Calculated properties

Calculations on GdIr in P63/mmc, #194 with PBEsol+U yield a V/N of 22.8 A^3/atom. Calculations on Ti2MoGa in P4/mmm, #123 (on the lattice of Ti2MoAl) with GGA-PBEsol yield an electronic DOS in a window of about ±0.2 eV centered on the Fermi energy of 0.674 states/eV per atom and an average v_F of 3.544 10⁵ m/s. Measurements on unstrained SnO2 (rutile, P42/mnm) find a highest zone-centre phonon of 776 cm⁻¹ (single crystal, B2g, Raman). Calculations on pyrite-type SnO2 in Pa-3, #205 (-0.5% uniaxial strain along [111]) with PET-MAD-S 1.6 (machine-learned potential) (remark: without LO-TO splitting) yield a highest phonon wavenumber at q = 0 (without LO–TO splitting) of 665 cm-1. Calculations on Sr2CoO3 in Immm, #71 with GGA-PBEsol yield a K_0 of 109 GPa. Calculations on RbK2P in Fm-3m, #225 with GGA-PBEsol yield an electron effective mass of 0.15 m0. With GGA-PBEsol, we obtain for ZrAuPb in P-6m2, #187 a V/N of 21.3 A^3/atom. With r²SCAN+rVV10, we obtain for ZrTiNi2Ge4 in P4mm, #99 (at 10 GPa) a computed energy gap of 0.00 eV. Experimentally, BaMgSbF (P4/nmm) has a = 4.573, c = 9.818 Å (LaOAgS-type (1111) tetragonal, 293 K, powder XRD). With r²SCAN, we obtain for BaMgSbF in P4/nmm, #129 a density of 4.820 g/cm^3, a mean NN distance of 2.777 Å, a cell parameter a of 4.604 Å, a lattice constant c of 9.831 Å and a Sb-site bond length averaged over the 4 nearest neighbours of 2.878 Å. With PBEsol+DMFT, we obtain for V2Sn in I4/mmm, #139 (at 6 GPa) a maximum dynamically screened moment of a d shell in the paramagnetic state of 0.211 μ_B, a largest instantaneous d-shell moment m_inst of 1.908 μ_B and a quasiparticle mass renormalization of 1.330. Calculations on Ba2Rh4Ge2AsP in Amm2 with r²SCAN yield a formation energy of -0.94 eV atom⁻¹. With MEAM (force field), we obtain for rock-salt TiC in Fm-3m (+2% uniaxial strain along [111], other dimensions held) an energy relative to the unstrained structure of 5.396 meV per atom and an axial stress under uniaxial loading (tensile positive) of 7.871 GPa. Calculations on InSb2 in P-3m1 with r²SCAN (remark: doubtful) yield an electrical resistivity at 300 K of 27.3 μΩ·cm.